Simulation summary

At the r2SCAN meta-GGA level, Ba2MgO2Cl2 [C2/m] shows a volume of 22.7 Å³/atom. At the r²SCAN+SOC level, BaSr3Ni4Si4 [I4mm] (at 4 GPa) shows a volume of 20.2 Å³/atom. According to r²SCAN+rVV10, Na2PbGeCl6 [R3] has a volume of 27.1 Å³/atom. According to HSE06 hybrid DFT, WPtAg [P4/nmm] (-1.2% biaxial strain in the (001) plane) has a volume of 15.8 Å³/atom. At the HISS level, LaEu3Fe4C4 [I4mm] shows a volume of 17.2 Å³/atom. At the r²SCAN+SOC level, AuCu [Pmmn] (remark: doubtful: it relaxed to a cell whose proportions differ from the given one's by over 8%) shows a volume of 14.6 Å³/atom. Experimentally, AuCu (P4/mmm) has a volume of 14.39 Å³/atom (diffraction). According to MACE-MPA-0+D3(BJ) (machine-learned potential), Ca2Zn3S4Se [I-4m2] has a volume of 24.0 Å³/atom. According to r²SCAN+SOC, 1T-SiTe2 has a volume of 29.5 Å³/atom.